crystal  space group  system  experiment  functional  remark  result
Al4Ti  R-3m  -  -  DFT-r2SCAN  -  D(E) averaged from about 0.2 eV below to about 0.2 eV above EF 0.506 states/eV per atom
cubic Laves phase Ru2La  -  neutral Ru-on-La antisite (Ru_{La}), supercell of 24 atoms, under ruthenium-rich conditions  -  r2SCAN+rVV10  doubtful: it includes the strain energy of another functional's geometry  E_form 2.1 eV
Ti  Fm-3m  Ta substituting for Ti, 1 in 27  -  AM05  -  D(E) averaged from about 0.4 eV below to about 0.4 eV above EF 1.692 states/eV per atom
ordered Zr0.5Ti0.5SiO4  P-4m2  -  -  PW91  -  ΔH_mix relative to TiSiO4 (F-43m) and ZrSiO4 (F-43m) 4.295 meV/atom
rutile CrO2  P42/mnm  Ga substituting for Cr, 1 in 8  -  SCAN  -  D(E) averaged from about 0.4 eV below to about 0.4 eV above EF 0.270 states/eV per atom; near-EF spin polarization 99.84 %; net spin magnetisation per cell 13 μB; largest single-site spin moment (m_max) 2.235 μB
ordered GeTe0.5Se0.5  Pmc21  2D form, 3 layers thick  -  rev-vdW-DF2  -  mean NN distance 2.634 Å; geometric thickness (center to center of the outermost atoms) 14.36 Å; average spacing between adjacent layers 5.801 Å
NbW  Cmmm  (010) surface, 11.2 Å film  -  DFT-r2SCAN  -  calculated energy band gap 0.0 eV
W2Ti  Fmmm  -  -  DFT-PBEsol  -  mean atomic volume 16 A^3/atom
NiCoSi2 (0 1 0) surface  Pmn21  10.4 Å thin film  -  DFT-PBEsol  -  D(E) averaged from about 0.2 eV below to about 0.2 eV above EF 0.715 states/eV per atom
ordered In0.5Al0.5GaS3 (0 1 0) surface  Cm  7.4 Å thin film  -  HSE06@PBE  -  calculated energy band gap 1.7 eV
scandium oxide  -  (0001) thin film, around 7 angstroms thick, outermost oxygen swapped out for selenium  -  DFT-PBE  -  calculated energy band gap 0.0 eV
In5AlAs6  P1  neutral In-on-As antisite (site 5 of 6), 24-atom cell  -  DFT-PBE  -  calculated energy separation between the highest filled and lowest empty states 0.000 eV
Cd2SnO4  Pbam  -  -  MACE-MPA-0 (machine-learned potential)  -  bulk modulus 136 GPa
NbWSi4  Cmmm  (100) surface, 4.6 Å film  -  DFT-r2SCAN  doubtful: it includes the strain energy of another functional's geometry  γ_surf 2.1 J m⁻²
PtAs  P63/mmc  (11-20) surface, 3.9 Å film  -  DFT-PBEsol  -  mean NN distance 2.481 Å; film thickness (nucleus to nucleus) 2.460 Å; shortest interatomic distance d_min 2.481 Å
MnP-type nickel germanide (0 0 1) surface  -  5.8 Å thin film  -  DFT-PBEsol  -  E_vac − EF 4.4 eV
GaAlAsSb  P3m1  (11-20) surface, 8.4 Å film  -  DFT-PBE  -  calculated direct gap Eg,dir 1.262 eV
antimony trioxide  Pccn  -  formation enthalpy -708.6 kJ/mol (valentinite, 298.15 K)  DFT-PBEsol  -  E_form -1.4 eV per atom
Hf2N2ClBr  R3m  -  -  PBE+D3(BJ)  -  mean atomic volume 18 A^3/atom
ordered Sn0.375Si0.125Ge0.5  P-43m  Sn-site Al (Al_{Sn}), 1 out of 12  -  PET-OMat-S (machine-learned potential)  -  substitutional energy -0.1 eV
ordered Sc0.5In0.5N (10-10) surface  R-3m  3.7 Å thin film  -  DFT-PBEsol  -  IP 4.4 eV
NiMnSeTe  P3m1  -  -  PET-OMat-S (machine-learned potential)  -  C44 19.47 GPa
ordered Cd0.6Hg0.4Se0.4Te0.6  Cm  neutral vacant Se site (Va_{Se}) (next to 1 Cd and 3 Hg), pure-element reservoirs, 30-atom supercell  -  PBE+D3(BJ)  doubtful: it includes the strain energy of another functional's geometry  E_form 1.3 eV
ordered Cd0.6Zn0.4S0.6Te0.2Se0.2  P1  -  -  r2SCAN+D4  doubtful: it includes the strain energy of another functional's geometry  ΔH_mix relative to Cd3Zn2S3Se2 (Cm) and Cd3Zn2S3Te2 (Cm) 2.703 meV/atom
Pb2SnS3 (1 1 0) surface  I4/mmm  8.9 Å thin film  -  DFT-PBE  -  electron affinity χ 3.5 eV
TiZnO2Cl2  -  2D form  -  DFT (LDA)  doubtful  electron affinity χ 5.6 eV
NiAs-type CuSn (10-10) surface  P63/mmc  14.3 Å thin film  -  DFT-r2SCAN  -  E_vac − EF 4.4 eV
roquesite (copper indium sulfide)  -  (1 1 0) slab, 5.8 Å thin film  CuInS2 (I-42d): ionisation energy 5.05 eV  DFT-PBEsol  -  IP 5.2 eV
Fe4LaP12  Im-3  -  -  DFT-r2SCAN  doubtful  D(E) averaged from about 0.4 eV below to about 0.4 eV above EF 0.289 states/eV per atom
ordered SrHf0.5Ti0.5O3  I4/m  O-site F (F_{O}) (6-fold site), 1 out of 18  -  DFT-PBE  -  substitutional energy 0.2 eV
wurtzite AlSb  P63mc  -  AlSb (F-43m): volume 28.86 Å³/atom (diffraction)  PET-OMat-S (machine-learned potential)  -  mean atomic volume 30 A^3/atom
anatase-type zirconia  -  neutral vacant Zr site (Va_{Zr}), 30 atoms per supercell  -  DFT-r2SCAN  -  net spin magnetisation per cell 4 μB; largest single-site spin moment (m_max) 0.642 μB